[HSE06] Ca₂Pd₂Zn (C2/m): calculated band gap = 0.0 eV
[HSE06] Sr4SbPBr2 (I-4m2), at 2 GPa: calculated band gap = 1.6 eV
[B3LYP] LiGaSeS (I2₁2₁2₁): calculated band gap = 4.0 eV
[HSE06] Cd₂Mg₂SSe₃ (Amm2): calculated band gap = 2.5 eV
[mBJ] Al₅AsSb₄ (R3m), strained +1.5% in shear between [0001] and [112̄0]: calculated band gap = 1.1 eV
[HSE06] BaSb₂O₆ (barium antimonate) (P4/mmm), -2% isotropic strain within the (001) plane (remark: doubtful): calculated band gap = 1.0 eV
[HSE06] Al₅As₄Sb (I4̄), under uniaxial strain of +0.8% in the [001] direction: calculated band gap = 2.0 eV
[MS2] TaVW₂ (Imm2): calculated band gap = 0.0 eV
[HSE06] CaRhP (P6₃/mmc), constrained to the CaAuP lattice: calculated band gap = 0.0 eV
[LDA] Pb₅Se₄Te (R3̄m) (remark: doubtful: the gap is so narrow that the bands may be crossed or inverted): calculated band gap = 0.1 eV
[TASK] B₃P₂Sb (Imm2): calculated band gap = 0.8 eV
[GW (G₀W₀@HSE06)] Zr₃S₄Se₂ (P3m1): calculated band gap = 1.7 eV
[PBEsol+D3(BJ)] Cd₃Al₃Sb₃SO₂ (Cm): calculated band gap = 0.0 eV
[HSE06] Zn₇S₃Te₄ (Imm2), strained +3% in shear between [001] and [100]: calculated band gap = 1.5 eV
[r2SCAN+D3(BJ)] Pt3S5O (R3): calculated band gap = 1.1 eV
[r2SCAN0] wurtzite InP (P63mc), -4.5% biaxial strain in the (10-10) plane: calculated band gap = 2.2 eV [experiment: InP (P63mc): band gap = 1.42 eV (nanostructure, 300 K, photoluminescence)]